In the lab, Sn3N4 (Fd-3m) shows an ionisation energy of 5.9 eV (film). When a (0001) slab of beta-Sn3N4 (P63/m) (thickness t = 8.7 Å) is calculated with r²SCAN, the ionization energy is 5.9 eV.

When monoclinic Mg2Zn2CdO5 (Cm) is calculated with MACE-MPA-0 (machine-learned potential), the compression modulus is 108 GPa.

We ran HSE06@PBE on the (11-20) surface of Zn2STe (R3m) (6.2 Å film) and found that its ionization energy is 6.1 eV.

We ran GGA-PBEsol on rhombohedral In2AlGaO6 (R3) and found that its polycrystalline longitudinal sound velocity is 6.682 km s⁻¹, its polycrystalline transverse sound velocity is 3.627 km s⁻¹ and its elastic Debye temperature θ_D is 547.6 K.

In the lab, InSe (phase not stated) shows an electron mass of 0.143 m_e. When beta-InSe is calculated with DFT-LDA (remark: doubtful: the gap is so narrow that the bands may be inverted), the effective mass of electrons is 0.06 m0.

When orthorhombic ZrTiNi8As4 (Cmmm) is calculated with PET-OMat-S (machine-learned potential), the polycrystalline transverse sound velocity is 2.710 km s⁻¹ and the elastic Debye temperature θ_D is 383.9 K.

We ran GGA-PBEsol on a (001) slab of monoclinic Ru3Ga4 (C2/m) (thickness t = 9.6 Å) and found that its surface energy γ is 1.6 J m⁻².

When a neutral N vacancy (V_N) (next to 4 Hf and 2 Zr) in tetragonal HfZrN2 (P4/mmm) (32-atom simulation cell, +1% equibiaxial strain parallel to (001)) is calculated with r²SCAN+rVV10, the D(E) averaged from about 0.4 eV below to about 0.4 eV above E_F is 0.316 states/eV per atom.

We ran DFT-LDA on a 2D sheet of tetragonal PtZnO2 (P4/nmm) (layer number N = 1) and found that its effective mass of electrons is 0.17 m0.

When Ga substituting for Si in MnP-type NiSi (Pnma) (1 in 16) is calculated with DFT-LDA, the D(E) averaged from about 0.4 eV below to about 0.4 eV above E_F is 0.287 states/eV per atom.

When a 2D sheet of rhombohedral InGaS2 (R3m) (layer number N = 1) is calculated with r²SCAN+D4 (remark: doubtful), the ionization energy is 6.8 eV.

When the (11-20) surface of NaSn2As2 (R-3m) (8.1 Å film) is calculated with GGA-PBE, the surface energy γ is 0.5 J m⁻².

When Zn substituting for Al (4-fold site) in Ni2Al5 (I4/mmm) (4% Zn) is calculated with GGA-PBEsol, the D(E) averaged from about 0.4 eV below to about 0.4 eV above E_F is 0.355 states/eV per atom.

We ran HSE on a 2D sheet of monoclinic MgCdCl2Br2 (Cm) (N = 2 layers) and found that its theoretical min. direct gap is 4.868 eV.

When a (100) slab of tetragonal GaAl2SbAs2 (I-4m2) (thickness t = 4.2 Å) is calculated with r²SCAN, the ionization energy is 5.3 eV.

We ran GGA-PBEsol on orthorhombic Hf2Zr3SiCN3 (Imm2) and found that its E_f is -1.3 eV atom⁻¹.